{"formula": "hexagonal InTi₂", "sg": "P6₃/mmc", "xc": "r²SCAN", "phonon contribution to the basal-plane electrical resistivity at 300 K [micro-ohm cm]": 133.6, "c-axis electron-phonon resistivity at 300 K [micro-ohm cm]": 43.01, "electron-phonon coupling parameter": 0.751, "electron MFP at 300 K [nm]": 1.713}
{"formula": "hexagonal CuPdLa₂Ge₂", "sg": "P6̄m2", "xc": "r²SCAN", "phonon contribution to the basal-plane electrical resistivity at 300 K [micro-ohm cm]": 32.88, "c-axis electron-phonon resistivity at 300 K [micro-ohm cm]": 594.0, "electron-phonon coupling parameter": 0.348, "electron MFP at 300 K [nm]": 6.276}
{"formula": "rhombohedral SnCu₅", "sg": "R32", "case": "constrained to the Cu₅Ge lattice", "xc": "PBEsol", "phonon contribution to the basal-plane electrical resistivity at 300 K [micro-ohm cm]": 5.116, "c-axis electron-phonon resistivity at 300 K [micro-ohm cm]": 5.275, "electron-phonon coupling parameter": 0.222, "electron MFP at 300 K [nm]": 21.48, "experiment": "unstrained SnCu5 (phase not stated): resistivity = 27.5 μΩ cm (298 K)"}
{"formula": "tetragonal Au₄Pd₂La", "sg": "I4/mmm", "xc": "r²SCAN", "phonon contribution to the basal-plane electrical resistivity at 300 K [micro-ohm cm]": 11.12, "c-axis electron-phonon resistivity at 300 K [micro-ohm cm]": 32.83, "electron-phonon coupling parameter": 0.239, "electron MFP at 300 K [nm]": 13.28}
{"formula": "hexagonal Zn₆TiMg₂", "sg": "P6/mmm", "xc": "r²SCAN", "phonon contribution to the basal-plane electrical resistivity at 300 K [micro-ohm cm]": 34.93, "c-axis electron-phonon resistivity at 300 K [micro-ohm cm]": 24.21, "electron-phonon coupling parameter": 0.703, "electron MFP at 300 K [nm]": 4.154}
{"formula": "tetragonal CuRh₂Sc", "sg": "P4/mmm", "xc": "r²SCAN", "phonon contribution to the basal-plane electrical resistivity at 300 K [micro-ohm cm]": 24.90, "c-axis electron-phonon resistivity at 300 K [micro-ohm cm]": 30.75, "electron-phonon coupling parameter": 0.470, "electron MFP at 300 K [nm]": 3.150}
{"formula": "LuNi2B2C", "sg": "I4/mmm", "case": "+1.5% uniaxial strain along [001]", "xc": "r²SCAN", "phonon contribution to the basal-plane electrical resistivity at 300 K [micro-ohm cm]": 46.73, "c-axis electron-phonon resistivity at 300 K [micro-ohm cm]": 45.93, "electron-phonon coupling parameter": 1.252, "electron MFP at 300 K [nm]": 2.684, "experiment": "unstrained LuNi2B2C (I4/mmm): resistivity = 46.8 μΩ cm (single crystal, in the basal plane, 295 K, in-plane resistivity), resistivity = 47 μΩ cm (single crystal, 300 K), electron–phonon coupling constant = 1.14 (single crystal, by McMillan's formula, from Tc and the Debye temperature)"}
{"formula": "Nb3Mo2Rh", "sg": "P4/mmm", "xc": "r²SCAN", "phonon contribution to the basal-plane electrical resistivity at 300 K [micro-ohm cm]": 20.87, "c-axis electron-phonon resistivity at 300 K [micro-ohm cm]": 28.45, "electron-phonon coupling parameter": 0.459, "electron MFP at 300 K [nm]": 8.691}
{"formula": "TaNi3Al2", "sg": "P4/mmm", "xc": "r²SCAN", "phonon contribution to the basal-plane electrical resistivity at 300 K [micro-ohm cm]": 12.16, "c-axis electron-phonon resistivity at 300 K [micro-ohm cm]": 16.59, "electron MFP at 300 K [nm]": 7.669}
{"formula": "tetragonal AlZrHf₂", "sg": "P4/mmm", "xc": "r²SCAN", "phonon contribution to the basal-plane electrical resistivity at 300 K [micro-ohm cm]": 40.31, "c-axis electron-phonon resistivity at 300 K [micro-ohm cm]": 34.57, "electron-phonon coupling parameter": 0.455, "electron MFP at 300 K [nm]": 4.001}
{"formula": "tetragonal CaN₂", "sg": "I4/mmm", "case": "constrained to the SrN₂ lattice", "xc": "r²SCAN", "remark": "doubtful", "phonon contribution to the basal-plane electrical resistivity at 300 K [micro-ohm cm]": 98.75, "c-axis electron-phonon resistivity at 300 K [micro-ohm cm]": 51.30, "electron-phonon coupling parameter": 1.330, "electron MFP at 300 K [nm]": 1.721}
{"formula": "W2GeSi3", "sg": "P4/mmm", "xc": "r²SCAN", "phonon contribution to the basal-plane electrical resistivity at 300 K [micro-ohm cm]": 15.06, "c-axis electron-phonon resistivity at 300 K [micro-ohm cm]": 10.17, "electron-phonon coupling parameter": 0.093, "electron MFP at 300 K [nm]": 41.45}